Calculated properties

HSE06 hybrid DFT predicts that Sr4Sb2S [No. 139] has a calculated smallest direct gap of 1.511 eV and a hole mass (harmonic mean over directions) of 0.342 m_e.
HSE06 hybrid DFT gives Ge2HfZrO6 [No. 6] a calculated smallest direct gap of 4.699 eV.
B3LYP predicts that AlIn2GaP3Sb [No. 6] (+0.8% (001) biaxial strain) has a calculated smallest direct gap of 1.488 eV.
DD-RSH-CAM gives NaGaAsH [No. 186] a calculated smallest direct gap of 2.300 eV.
OFR2 predicts that Si3Ge2Sn [No. 119] has a calculated smallest direct gap of 0.332 eV.
ωB97X predicts that Li4In2Al2Se3S5 [No. 1] has a calculated smallest direct gap of 8.132 eV.
evGW0@r2SCAN gives Ag7Zr6F31 (silver zirconium fluoride) [No. 148] (+1% [11-20] uniaxial strain, lateral dimensions fixed) a calculated smallest direct gap of 6.346 eV.
DSH gives Mg2ScVO6 (magnesium scandium vanadium oxide) [No. 146] a calculated smallest direct gap of 5.005 eV.
HSE06+D3 predicts that C10H4Cl2N4Te4 [P21/c] has a calculated smallest direct gap of 1.631 eV and a hole mass (harmonic mean over directions) of 1.631 m_e.
evGW0@r2SCAN gives GaAl2B2P5 [No. 160] a calculated smallest direct gap of 1.907 eV and a median energy of the optical transitions of 6.147 eV.
HSE06 hybrid DFT predicts that PbSbSe2I [No. 12] (at 6 GPa) has a calculated smallest direct gap of 1.461 eV.
Experimentally, MgZn2O3 (alloy, P63mc) has a band gap of 3.99 eV (film, optical transmission). GW (G0W0@r2SCAN) gives MgZn2O3 (magnesium zinc oxide) [No. 156] a calculated smallest direct gap of 3.094 eV.
GW (G0W0@HSE06) predicts that BaSrO4 (barium strontium oxide) [No. 12] (at 8 GPa) has a calculated smallest direct gap of 5.098 eV and a median energy of the optical transitions of 13.02 eV.
evGW0@r2SCAN predicts that CO2 [P42/mnm] (at 2 GPa) has a calculated smallest direct gap of 11.72 eV.
BEEF-vdW predicts that B3N2P [No. 42] (at 3 GPa) (remark: doubtful: the gap is so narrow that the bands may be crossed or inverted) has a calculated smallest direct gap of 0.456 eV.
GW (G0W0@r2SCAN) gives C6H4S4 [No. 2] (at 1 GPa) a calculated smallest direct gap of 3.412 eV.
Experimentally, Tl2SnSe3 (Pnma) has a band gap of 1.3 eV. GGA-PBEsol predicts that Tl2SnSe3 (thallium tin selenide) [No. 2] has a calculated smallest direct gap of 0.712 eV.
rSCAN predicts that MgHg2ZnTe4 [Pmm2] has a calculated smallest direct gap of 0.799 eV.
PBEsol+D3(BJ) gives C15H15N3O2 [P-1] (at 1 GPa) a calculated smallest direct gap of 1.362 eV.
r2SCAN meta-GGA gives V2MoO8 (vanadium molybdenum oxide) [No. 35] ([100] axis strained uniaxially by +0.75%) a calculated smallest direct gap of 1.568 eV.
HSE06+D3 predicts that InSeCl [No. 59] has a calculated smallest direct gap of 1.699 eV and a median energy of the optical transitions of 6.412 eV.
r2SCAN+D3(BJ) gives Ga4Al4Se7S [No. 156] ((0001) biaxial strain, ε_∥ = +4.5%, ε_⊥ = 0) a calculated smallest direct gap of 0.593 eV.
DFT-LDA predicts that HfTi2SiO8 [Immm] (on the lattice of HfSn2SiO8) has a calculated smallest direct gap of 1.710 eV.
DFT-LDA gives ScAlN2 (scandium aluminum nitride) [No. 29] a calculated smallest direct gap of 1.767 eV.